Simulation summary

With HSE06@PBE, we obtain for an ultrathin sheet of monoclinic Ga₃SeS₂ (C2/m, #12) (number of layers: 2) an electron affinity of 3.6 eV.
Calculations on an ultrathin sheet of rhombohedral ordered In₀.₅Ga₀.₅Se (R3m, #160) (number of layers: 2) with optB88-vdW (remark: doubtful) yield an electron affinity of 4.8 eV.
With PBE, we obtain for monoclinic In₂S₂Se (C2, #5) a softest optical mode frequency at q = 0 (negative if unstable) of 50.63 1/cm.
With PBE+D3(BJ), we obtain for the Se_S⁰ defect (site 3 of 7) in trigonal ordered TaWS₃.₅Se₀.₅ (P3m1, #156) (relative to the pure elements, supercell of 36 atoms) an E_f of 0.6 eV.
Calculations on hexagonal ordered Rb₀.₅K₀.₅Ba₃ (P-6m2, #187) with r2SCAN yield an average DOS within approximately ±0.4 eV of the Fermi level of 1.532 states/eV per atom.
With r2SCAN, we obtain for trigonal Ga₂NAs (P3m1, #156) a formation energy from the elements of -0.2 eV atom⁻¹.
Calculations on B substituting for Al in CoNi3Al4 (Im-3m) (1 in 16) with r2SCAN (remark: doubtful: it includes the strain energy of another functional's geometry) yield a substitutional energy of 3.3 eV.
Experiment gives Mg0.5Zn0.5O (alloy) a band gap of 4.5 eV (film, metastable solid solution). With PBE0@PBE, we obtain for the rhombohedral ordered Mg₀.₅Zn₀.₅O (11-20) surface (R-3m, #166) (7.6 Å thick layer) a computed Eg of 3.3 eV.
With PBEsol, we obtain for orthorhombic NbW₂Si₆ (C222, #21) a lattice parameter a of 4.671 angstrom, a lattice parameter b of 8.036 angstrom and a lattice parameter c of 6.534 angstrom.
Calculations on an ultrathin sheet of rhombohedral GeSb₂Se₂Te₂ (R3m, #160) (1-layer) with PET-OMAD-S (machine-learned potential) (remark: doubtful: it includes the strain energy of another functional's geometry) yield a formation energy from the elements of 0.0 eV atom⁻¹.
Calculations on a (100)-oriented slab of BaZn₂Sn₂ (film thickness ~7 Å) with PBEsol yield an average DOS within approximately ±0.2 eV of the Fermi level of 0.411 states/eV per atom.
With PBEsol, we obtain for orthorhombic CdO (Cmc2₁, #36) (ε_biaxial = +1%, strain plane (11-20)) a lattice parameter b of 6.364 angstrom and a lattice parameter c of 5.742 angstrom.
Calculations on the trigonal BaSi₂ (11-20) surface (6.1 Å thick layer) with PBE yield a γ_surf of 0.5 J/m^2.
Calculations on cubic ordered Cs₀.₂₅Rb₀.₇₅H (Pm-3m, #221) with PBEsol yield a longitudinal acoustic velocity (polycrystalline average) of 2.781 km/s, a transverse sound velocity vt of the polycrystalline aggregate of 1.688 km/s and a ΘD (elastic) of 184.2 K.
With MACE-MPA-0 (machine-learned potential), we obtain for tetragonal ordered Hf₀.₅Zr₀.₅Si₀.₅Ge₀.₅O₄ (I-4m2, #119) a VRH shear modulus G of 84.60 GPa, a Young's modulus (Voigt–Reuss–Hill average) of 222.2 GPa, a stiffness matrix element C11 of 340.7 GPa, a stiffness matrix element C12 of 70.28 GPa, a stiffness matrix element C13 of 139.9 GPa and a stiffness matrix element C33 of 443.7 GPa.
With PBE, we obtain for the (100) surface of HfZrO4 (Pmmn) (7.1 Å film) a VBM depth below vacuum of 5.8 eV.
Calculations on the monoclinic FePtPd₂Ni₂ (1 0 0) surface (C2, #5) (6.5 Å thick layer) with r2SCAN (remark: doubtful: it includes the strain energy of another functional's geometry) yield a γ_surf of 1.7 J/m^2.
In experiments on TiO2 (P42/mnm), the volume is 10.39 Å³/atom (diffraction). With PBEsol+U, we obtain for TiO2 (P3221) an average volume per atom of 20 Å^3/atom.
Calculations on Si substituting for Al (5-fold site) in BaAl4 (I4/mmm) (under +1.5% of biaxial strain in the (001) plane, 1 in 20) with rev-vdW-DF2 yield an average DOS within approximately ±0.4 eV of the Fermi level of 0.294 states/eV per atom.
Calculations on a sheet of W3S5Se with PBEsol (remark: doubtful) yield an electron affinity of 3.6 eV.
With RPBE, we obtain for the Nᵢ⁰ defect in face-centered cubic Mg (relative to the pure elements, supercell of 27 atoms) an E_f of -0.8 eV.
With PBEsol, we obtain for an ultrathin sheet of ordered PdTe₀.₅SeS₀.₅ (remark: doubtful: it includes the strain energy of another functional's geometry) a formation energy from the elements of -0.2 eV atom⁻¹.
Calculations on an ultrathin sheet of tetragonal GeS₂ (P4₂/nmc, #137) (number of layers: 2) with HSE06@PBE yield a computed Eg^dir of 2.558 eV.
Calculations on the orthorhombic Mn₂CoNiP₂ (1 0 0) surface (Pmn2₁, #31) (6.8 Å thick layer) with PBEsol yield a γ_surf of 2.3 J/m^2.
Calculations on rock-salt ScSb with PBE yield an average DOS within approximately ±0.4 eV of the Fermi level of 0.209 states/eV per atom, a directionally averaged bare plasma frequency of 2.874 eV and a directionally averaged resistivity–mean free path product of 40.26 10⁻¹⁶ Ω m².
In the lab, MgO (Fm-3m) shows a longitudinal speed of sound of 9.692 km/s (periclase, 298 K, isotropic average from single crystal, ultrasonic interferometry), a transverse speed of sound of 5.968 km/s (polycrystal, 99.95% dense, 295 K, ultrasonic interferometry) and a Debye temperature of 946 K (limit as T approaches 0 K). With r2SCAN, we obtain for rock-salt MgO a longitudinal acoustic velocity (polycrystalline average) of 9.813 km/s, a transverse sound velocity vt of the polycrystalline aggregate of 6.125 km/s and a ΘD (elastic) of 955.7 K.
Calculations on the V_Cd⁰ defect in cubic perovskite RbCdF₃ (relative to the pure elements, supercell of 40 atoms) with PET-OMat-S (machine-learned potential) yield an E_f of 6.7 eV.
With PBE, we obtain for the rhombohedral Zr₃N₂ (0001) surface (R-3c, #167) (5.2 Å thick layer) a work function of 4.4 eV.
Calculations on the monoclinic ordered Hf₀.₅Ti₀.₅O₂ (0 1 0) surface (P2₁/m, #11) (7.7 Å thick layer) with PBE (remark: doubtful: it includes the strain energy of another functional's geometry) yield a γ_surf of 0.5 J/m^2.
Measurements on bulk SiO2 (P42/mnm) find an optical gap of 8.75 eV (single crystal, 290 K, optical absorption threshold). Calculations on the (0 0 1) surface of stishovite (SiO₂) (P4₂/mnm, #136) (5.4 Å thick layer) with HSE06@PBE yield a computed Eg of 6.1 eV.
Calculations on the trigonal In₂AlP₂As (11-20) surface (P3m1, #156) (4.2 Å thick layer) with PBE yield a VBM depth below vacuum of 5.5 eV.
Calculations on the monoclinic KVSe₂ (0 0 1) surface (C2/c, #15) (5.2 Å thick layer) with optB88-vdW yield a γ_surf of 0.8 J/m^2.